First-principles data

| Crystal | Space group | Theory | Remark | ΔH$_{f}$ [eV atom⁻¹] | expt. |
|---|---|---|---|---|---|
| Pt2PdTe6 | P-31m | PET-OMat-S (machine-learned potential) | doubtful: it includes the strain energy of another functional's geometry | -0.39 | - |
| Ni$_{3}$CdO$_{4}$ | Pm$\bar{3}$n | DFT-r2SCAN | - | -1.06 | - |
| AlZn$_{3}$La | I4mm | DFT-r2SCAN | - | -0.43 | - |
| MnMg$_{4}$STe$_{4}$ | I$\bar{4}$ | DFT-r2SCAN | doubtful: it includes the strain energy of another functional's geometry | -1.07 | - |
| NiCo$_{4}$ | C2/m | MS-PBEl | doubtful: it includes the strain energy of another functional's geometry | -0.02 | - |
| Sb$_{4}$SiSe$_{4}$S$_{4}$ | Imm2 | MACE-MPA-0 (machine-learned potential) | doubtful: it relaxed to a cell whose proportions differ from the given one's by over 8% | -0.28 | - |
| Cu$_{5}$Ni$_{6}$Ta | P2/m | r2SCAN+rVV10 | - | -0.03 | - |
| beta-molybdenum disilicide | P6$_{2}$22 | RPA@r2SCAN | - | -0.40 | MoSi2 (I4/mmm): formation enthalpy -31 kcal/mol, or -0.448 eV/atom (298 K) |
| La3Co2Ga3 | C2/m | rMS-RPBEl | doubtful: it includes the strain energy of another functional's geometry | -0.49 | - |
| SrTeF$_{6}$ | C2/m | DFT-HSE06 | - | -2.80 | - |
| Sc$_{2}$O | I4$_{1}$/amd | vdW-DF-cx | doubtful: it includes the strain energy of another functional's geometry | -2.20 | - |
| W$_{2}$VNbSi$_{2}$C$_{6}$ | Cm | DFT-PBEsol | - | 0.22 | - |
| NiY$_{2}$Si$_{2}$ | C2/m | DFT-HSE06 | doubtful: it includes the strain energy of another functional's geometry | -0.89 | - |
| V5RhPt4 | P4/mmm | SOGGA | doubtful: it includes the strain energy of another functional's geometry | -0.54 | - |
| bismuth selenoiodide | Pnma | DFT (LDA) | doubtful: it includes the strain energy of another functional's geometry | -0.53 | formation enthalpy -102.4 kJ/mol (powder, 298 K, EMF with an ionic-liquid electrolyte) |
| In$_{3}$Ag$_{6}$Au$_{5}$ | P3m1 | optPBE-vdW | doubtful: it includes the strain energy of another functional's geometry | 0.04 | - |